First-principles data

* MgCdSn2O4 (P3m1), on the lattice of MgCdZn2O4: PBEsol+D3(BJ) N(E) within ~0.2 eV of E<sub>F</sub> 0.144 states/eV per atom
* δ2-molybdenum mononitride: CHGNet 0.3.0 (machine-learned potential) volume per atom 10.2 Å^3/atom [measured: MoN (P63mc): volume = 10.01 Å³/atom (diffraction)]
* PbSnO<sub>2</sub>, 2D form: GGA-PBE hole conductivity effective mass (directional harmonic mean) 3.790 mₑ
* ErMn<sub>3</sub>Ni<sub>4</sub>O<sub>12</sub> (Im-3): PBE+U cell parameter a 7.357 Å
* ordered Ga<sub>2.5</sub>Al<sub>0.5</sub>N<sub>2</sub>P (P3m1), -3% isotropic strain within the (0001) plane: GGA-PBEsol N(E) within ~0.4 eV of E<sub>F</sub> 0.098 states/eV per atom
* ordered Ba<sub>0.5</sub>Sr<sub>0.5</sub>HfO<sub>3</sub> (Pmm2), +2% isotropic strain within the (100) plane: r²SCAN strain energy 13.08 meV per atom, direction-averaged in-plane stress σ<sub>ip</sub> (positive for tension) 6.814 GPa
* α-Zr (P63/mmc), +1% uniaxial strain along [11-20]: GGA-PBE N(E) within ~0.2 eV of E<sub>F</sub> 1.032 states/eV per atom, Fermi-surface average of v<sub>F</sub> 3.247 10⁵ m/s, strain energy 0.647 meV per atom, axial stress under uniaxial loading (tensile positive) 0.958 GPa
* RhNiCu (P3m1): SevenNet-0 (machine-learned potential) bulk elastic modulus 196 GPa